As measured, undoped SrTiO3 (Pm-3m) has a band gap of 3.2 eV (powder, photoelectrochemical photocurrent spectrum). DFT (LDA) predicts that La replacing Sr in cubic STO (25% La doping) has a computed widest gap near the Fermi level of 2.199 eV and a computed gap between filled and empty levels of 0.000 eV.